{"formula": "orthorhombic ordered K₀.₆Na₀.₄I(010)", "sg": "Immm", "case": "6.8 Å film", "xc": "r2SCAN+D3(BJ)-ATM", "electron affinity [eV]": 1.4}
{"formula": "tetragonal GaI₄Na₃(100)", "sg": "I4/mmm", "case": "9.6 Å film", "xc": "DFT-HSE06", "E_vac − E_VBM [eV]": 5.4}
{"formula": "alpha-AlH₄Na(101)", "case": "4.5 Å film", "xc": "r2SCAN+D3(BJ)-ATM", "electron affinity [eV]": 1.4}
{"formula": "VMoS2TeSe", "sg": "Pm", "xc": "r2SCAN+D3(BJ)", "remark": "doubtful: it includes the strain energy of another functional's geometry", "E_f [eV per atom]": -0.8}
{"formula": "Cd2HgZn3Se6", "sg": "Cm", "case": "Cl substituting for Se (next to 1 Cd, 2 Hg and 1 Zn), 1 in 18", "xc": "DFT-r2SCAN", "cell length a [Å]": 15.61, "lattice parameter b [Å]": 4.143, "unit-cell parameter c [Å]": 10.05, "average of the 4 shortest interatomic distances from the doping site [Å]": 2.792, "relative change in mean atomic volume [%]": 1.188}
{"formula": "MgSc2Au4In", "case": "(11-20) film, about 12 Å thick ({110} on the underlying cubic axes), with Al for the outermost In", "xc": "DFT-PBEsol", "workfunction [eV]": 4.0}
{"formula": "orthorhombic AuBiOS", "sg": "Cmme", "xc": "MACE-MPA-0 (machine-learned potential)", "E_f [eV per atom]": -0.7}
{"formula": "monoclinic LuS₂", "sg": "C2/m", "xc": "DFT-HSE06", "bulk elastic modulus [GPa]": 79}
{"formula": "monoclinic BaBiPdSb", "sg": "P2₁/m", "case": "v_Pd⁰ defect, 32-atom cell, from the pure elements", "xc": "DFT-PBEsol", "formation energy [eV]": 1.0}
{"formula": "trigonal Si₂Ti", "sg": "P3₂12", "case": "Ni_Ti defect, 1 in 9", "xc": "DFT-r2SCAN", "energy of substitution [eV]": 2.0}
{"formula": "cubic AsPu", "sg": "Fm3̄m", "xc": "HSE12s", "density of states within about 0.4 eV of the Fermi energy [states/eV per atom]": 1.429, "spin polarization around the Fermi energy [%]": 96.80, "maximum spin magnetic moment on a single atom [Bohr magnetons]": 4.938, "measured": "ordered moment = 0.67 μB (for Pu)"}
{"formula": "monoclinic AlFr₂Sb₂", "sg": "C2/c", "case": "Al_Sb⁰ defect, 30-atom cell, from the pure elements", "xc": "r2SCAN-L", "remark": "doubtful: it includes the strain energy of another functional's geometry", "formation energy [eV]": 0.8}
{"formula": "monoclinic Al₃BGa₂Sb₆", "sg": "Cm", "xc": "DFT-PBEsol", "E_f [eV per atom]": 0.0}
{"formula": "Pt2AgSe4", "sg": "I41/amd", "case": "Ir substituting for Pt, 1 in 8", "xc": "DFT-r2SCAN", "density of states within about 0.4 eV of the Fermi energy [states/eV per atom]": 0.416}
{"formula": "tetragonal MoPt₃", "sg": "I4/mmm", "case": "v_Pt⁰ defect (site 2 of 2), 36-atom cell, Pt-rich", "xc": "rMS-RPBEl", "remark": "doubtful: it includes the strain energy of another functional's geometry", "formation energy [eV]": 2.3}
{"formula": "orthorhombic Cs₃K₂RbS₆", "sg": "Imm2", "xc": "DFT-PBEsol", "volume per atom [Å^3/atom]": 38}